{"compound": "SbSeI", "space_group": "Pnma", "system": "-2.4% biaxial strain in the (100) plane", "method": "PBE+D3(BJ)", "calculated min. direct gap [eV]": 1.420}
{"compound": "ordered MoSe1.5Te0.5", "space_group": "P3m1", "system": "+1% [11-20] uniaxial strain, lateral dimensions fixed", "measured": "MoSe1.5Te0.5 (alloy, P63/mmc): optical gap 1.42 eV (1 layer, photoluminescence peak)", "method": "HSE06@PBE", "calculated min. direct gap [eV]": 1.630}
{"compound": "zinc-blende PbTe", "measured": "PbTe (rocksalt, Fm-3m): smallest direct gap 0.32 eV (300 K)", "method": "GW (G0W0 from LDA)", "calculated min. direct gap [eV]": 1.782}
{"compound": "ordered In0.5Ga0.5S", "space_group": "P-6m2", "system": "under uniaxial strain of +3% in the [0001] direction", "method": "GW (G0W0 from PBE)", "calculated min. direct gap [eV]": 2.180}
{"compound": "Na2SnMoO6", "space_group": "R-3", "method": "HSE06", "calculated min. direct gap [eV]": 3.829}
{"compound": "bulk Janus 3R-MoSSe", "method": "GW (G0W0 from PBE)", "calculated min. direct gap [eV]": 2.064}
{"compound": "TiPtS3Se", "system": "two-dimensional crystal", "method": "LDA", "calculated min. direct gap [eV]": 0.990}
{"compound": "ferroelectric orthorhombic HfO2", "system": "ε_biax = +3% in the (001) plane", "measured": "unstrained HfO2 (monoclinic, P21/c): smallest direct gap 5.61 eV (powder, 300 K, diffuse reflectance)", "method": "PBEsol", "calculated min. direct gap [eV]": 4.490}
{"compound": "GaAl4As5", "space_group": "Cm", "system": "-1% uniaxial strain along [001]", "method": "optB88-vdW", "calculated min. direct gap [eV]": 1.702}
{"compound": "ordered Sn0.5Ge2.5N4", "space_group": "Pm", "system": "ε_biax = -3.6% in the (001) plane", "method": "PBEsol", "calculated min. direct gap [eV]": 1.608}
{"compound": "ordered CdSe0.5Te0.5", "space_group": "P-4m2", "method": "HSE06@PBE", "calculated min. direct gap [eV]": 1.244}
{"compound": "La3Ti2N3O4", "space_group": "Immm", "system": "on the lattice of La3Sn2N3O4", "method": "HSE03", "calculated min. direct gap [eV]": 1.921}
{"compound": "ordered Sn0.2Si0.8C", "space_group": "I-4m2", "method": "r2SCAN", "calculated min. direct gap [eV]": 1.574}
{"compound": "Ta2O5", "space_group": "Cmmm", "measured": "Ta2O5 (Amm2): band gap 4.0 eV (powder, diffuse reflectance)", "method": "PBEsol", "calculated min. direct gap [eV]": 2.767}
{"compound": "Cd3Se2Te", "space_group": "P3m1", "system": "P3m1 order with 33% unlike pairs", "method": "r²SCAN+D4", "calculated min. direct gap [eV]": 0.570}
{"compound": "MgZnSi2N4", "space_group": "Pc", "system": "ε_biax = +1% in the (001) plane", "method": "PBE+D3", "calculated min. direct gap [eV]": 3.825}